DFT results

Within revPBE, YNiC2 (Amm2) is found to have a compressional wave velocity v_p of 6.87 km s⁻¹, a speed of sound (shear) of 4.00 km s⁻¹ and a T_D of 565 K. In experiments on YNiC2 (Cm), the Debye temperature is 582 K (calorimetric, relaxation calorimetry).
Within vdW-DF-cx, tin niobate (C2/c) is found to have a formation enthalpy of -2.48 eV/atom.
L21 Ru2MnGe was studied in optB86b-vdW, where its μ_spin(Mn) equals 2.99 μB. Measurements on it find an ordered moment of 3.8 μB (for Mn, neutron diffraction).
Within TASK, barium hexaboride (Pm-3m) (geometry: r2SCAN) is found to have a calculated minimum direct band gap of 0.27 eV.
Within revTPSS, Zr2Co (I4/mcm) is found to have a formation enthalpy of -0.25 eV/atom. In experiments on it, the formation enthalpy is -79.19 kJ/mol, or -0.2736 eV/atom (298 K, direct synthesis calorimetry).
Within LAK, CaC2-type strontium dicarbide is found to have a unit-cell parameter a of 4.123 Å and a lattice constant c of 6.839 Å. When it is measured, a = 4.121, c = 6.755 Å (tetragonal, CaC2 type).
cubic perovskite BZO was studied in r2SCAN+D3, where its highest Γ-point phonon frequency including LO-TO splitting equals 701 cm⁻¹.
Within r2SCAN0, orthorhombic dicalcium germanide is found to have a formation enthalpy of -0.73 eV/atom.
bismuthinite (Bi2S3) (Pnma) was studied in MS2, where its atomic volume equals 25.2 Å^3/atom. Experiment gives Bi2S3 (Pnma) a volume of 25.36 Å³/atom (diffraction).
rock salt barium sulphide was studied in BEEF-vdW, where its atomic volume equals 33.7 Å^3/atom. Experiment gives it a volume of 32.58 Å³/atom (diffraction).
Within HSE06 hybrid DFT, Mg2Pb (Fm-3m) is found to have a calculated minimum direct band gap of 0.63 eV.
Laves phase CsBi2 (Fd-3m) was studied in GGA-PBEsol, where its unit-cell parameter a equals 9.626 Å. Measurements on it find a = 9.746 Å (C15).
L12-ordered Fe3Pt was studied in r2SCAN meta-GGA, where its magnetic moment equals 2.35 μ_B/atom. In the lab, it shows a saturation moment per atom of 2.24 μB (Cu3Au type, 0 K, ordered state).
monazite-type cerium(III) phosphate was studied in DFT-LDA, where its magnetic moment equals 0.17 μ_B/atom.
orthoferrite YFeO3 (r2SCAN+U relaxed structure) was studied in r2SCAN+U with independent particles and HSE06's gap, where its electronic dielectric constant equals 4.72.
Within revTPSS, lawrencite (FeCl2) (R-3m) (remark: it relaxed far from the starting structure) is found to have a μ_spin(Fe) of 3.52 μB. Measurements on it find an ordered moment of 4.4 μB (hexagonal, for Fe, neutron diffraction).
Within HSEsol, rhenium(III) chloride (R-3m) (remark: it relaxed far from the starting structure) is found to have a unit-cell parameter a of 10.107 Å and a lattice constant c of 23.172 Å. When it is measured, a = 10.33, c = 20.36 Å (single crystal, high-temperature form, hexagonal axes, X-ray diffraction).
Ti2InC (P6_3/mmc) was studied in r2SCAN+D3, where its formation enthalpy equals -0.81 eV/atom.
tetragonal iron(II) selenide was studied in RPBE, where its formation enthalpy equals -0.31 eV/atom. Measurements on it find a formation enthalpy of -69 kJ/mol (298 K).
Within HSE06 hybrid DFT, Cs2Hg3S4 (Ibam) is found to have a calculated minimum direct band gap of 2.83 eV. Measurements on Cs2Hg3S4 (Ibam) find a band gap of 2.81 eV (direct).
CrB-type niobium monoboride was studied in GGA-PBEsol, where its compressional wave velocity v_p equals 8.55 km s⁻¹, its speed of sound (shear) equals 5.25 km s⁻¹ and its T_D equals 769 K. As measured, NbB (Cmcm) has a Debye temperature of 566 K (0 K).
Within QSGW with the vertex, wurtzite CdS (P63mc) (on the r2SCAN+rVV10 structure) is found to have a calculated minimum direct band gap of 2.70 eV. As measured, it has a band gap of 2.4 eV (greenockite).
Within GGA-PBE, lithium nitrate (R-3c) is found to have a formation enthalpy of -0.97 eV/atom. As measured, LiNO3 (R-3c) has a formation enthalpy of -115.35 kcal/mol (298 K).
cerium orthovanadate (I4_1/amd) was studied in PBE0 (remark: in its own antiferromagnetic order), where its magnetic moment equals 0.00 μ_B/atom.
Th3Si2 (P4/mbm) was studied in GGA-PBEsol, where its formation enthalpy equals -0.69 eV/atom. As measured, it has a formation enthalpy of -279.6 kJ/mol (298 K).
LuCd4O(BO3)3 (Cm) was studied in r2SCAN0, where its formation enthalpy equals -2.28 eV/atom.
Within optB86b-vdW, δ-molybdenum mononitride (P6_3mc) is found to have a bulk modulus K of 351 GPa. In the lab, it shows a bulk modulus of 335 GPa (hexagonal delta, powder, synchrotron XRD in diamond-anvil cell).
Within vdW-DF3-opt2, GdAg2 (I4/mmm) (remark: in its own antiferromagnetic order) is found to have a magnetic moment of 0.00 μ_B/atom.
Li2In2GeSe6 (Cc) was studied in B3LYP, where its calculated minimum direct band gap equals 2.49 eV. Experiment gives it a band gap of 2.3 eV (powder).
Within DFT-LDA, KV4O10 (Cmcm) is found to have a formation enthalpy of -2.63 eV/atom.
manganese bismuth telluride (R-3m) was studied in DFT-LDA, where its orientation-averaged shear modulus G equals 23.4 GPa, its isotropic Young's modulus equals 59.2 GPa, its isotropic transverse contraction ratio equals 0.267, its C11 equals 75.9 GPa, its C12 equals 25.0 GPa and its C13 equals 31.2 GPa.
strontium magnesium fluoride (P2_1) was studied in r2SCAN+D4, where its unit-cell parameter a equals 7.448 Å, its lattice parameter b equals 16.865 Å, its lattice constant c equals 7.786 Å and its lattice angle β equals 105.01 degrees.